DFT results

1. Cu-Co compound CuCo (R-3m, rhombohedral): MACE-MPA-0 (machine-learned potential) wavenumber of the lowest-lying optical phonon at the Brillouin zone centre (negative if imaginary) 119.5 cm^-1
2. Y2ScInN4 (I4/mmm): DFT-PBE wavenumber of the lowest-lying optical phonon at the Brillouin zone centre (negative if imaginary) 94.68 cm^-1
3. Li₂Ga₂Se₃Te (P3m1, trigonal): PBE+D3(BJ) wavenumber of the lowest-lying optical phonon at the Brillouin zone centre (negative if imaginary) -34.95 cm^-1
4. zinc-blende BeS (F-43m), -1% uniaxial strain along [001]: DFT-r2SCAN wavenumber of the lowest-lying optical phonon at the Brillouin zone centre (negative if imaginary) 567.1 cm^-1, average ε_∞ 4.947, n_avg (long-wavelength limit, mean over directions) 2.224, extraordinary minus ordinary refractive index -0.008
5. ordered Hf₀.₅Ti₀.₅O₂ (C2/m, monoclinic): SevenNet-0 (machine-learned potential) wavenumber of the lowest-lying optical phonon at the Brillouin zone centre (negative if imaginary) 15.18 cm^-1
6. BaTiO3 (Amm2), +1.5% biaxial strain in the (010) plane: DFT-PBEsol wavenumber of the lowest-lying optical phonon at the Brillouin zone centre (negative if imaginary) -169.8 cm^-1, average ε_∞ 5.993, n_avg (long-wavelength limit, mean over directions) 2.448 [measured: unstrained BaTiO3 (P4mm): electronic permittivity = 5.76 (square of refractive index); unstrained BaTiO3 (orthorhombic, Amm2): refractive index = 2.395 (at 589 nm, least principal value)]
7. Pt₃NiGe₂Si₂ (Pm, monoclinic): PET-OMat-S (machine-learned potential) wavenumber of the lowest-lying optical phonon at the Brillouin zone centre (negative if imaginary) 43.70 cm^-1
8. CuAu-ordered Al₀.₅Ga₀.₅N: PET-MAD-S 1.6 (machine-learned potential) wavenumber of the lowest-lying optical phonon at the Brillouin zone centre (negative if imaginary) 263.6 cm^-1
9. antimony sulfobromide (Pnma, orthorhombic): PET-OMat-S+D3(BJ) (machine-learned potential) wavenumber of the lowest-lying optical phonon at the Brillouin zone centre (negative if imaginary) 28.45 cm^-1
10. YCoO3 (R-3c): PET-OMat-S (machine-learned potential) wavenumber of the lowest-lying optical phonon at the Brillouin zone centre (negative if imaginary) -32.33 cm^-1
11. norsethite BaMgC₂O₆ (R-3m, rhombohedral): DFT-PBE wavenumber of the lowest-lying optical phonon at the Brillouin zone centre (negative if imaginary) -91.11 cm^-1, average ε_∞ 2.778, n_avg (long-wavelength limit, mean over directions) 1.667, extraordinary minus ordinary refractive index -0.196 [measured: refractive index = 1.519 (at 589 nm, along c, 298 K, immersion)]
12. In₂AlAsSb₂ (P3m1, trigonal), +3% biaxial strain parallel to (0001): DFT (LDA) wavenumber of the lowest-lying optical phonon at the Brillouin zone centre (negative if imaginary) 36.66 cm^-1
13. CrB-type calcium monosilicide (Cmcm, orthorhombic), at a pressure of 8 GPa: DFT-PBEsol wavenumber of the lowest-lying optical phonon at the Brillouin zone centre (negative if imaginary) 173.1 cm^-1
14. ordered AuAl₁.₂₅In₀.₇₅ (P-42m, tetragonal): PET-OMat-S (machine-learned potential) wavenumber of the lowest-lying optical phonon at the Brillouin zone centre (negative if imaginary) 51.95 cm^-1
15. ordered Sc₀.₂₅Al₀.₇₅N (Pm-3m, cubic), at a pressure of 12 GPa: DFT-r2SCAN wavenumber of the lowest-lying optical phonon at the Brillouin zone centre (negative if imaginary) 273.6 cm^-1, average ε_∞ 5.867, n_avg (long-wavelength limit, mean over directions) 2.422, extraordinary minus ordinary refractive index 0.000
16. beryllium silicon nitride (P-6m2, hexagonal): PET-MAD-S 1.6 (machine-learned potential) wavenumber of the lowest-lying optical phonon at the Brillouin zone centre (negative if imaginary) -411.3 cm^-1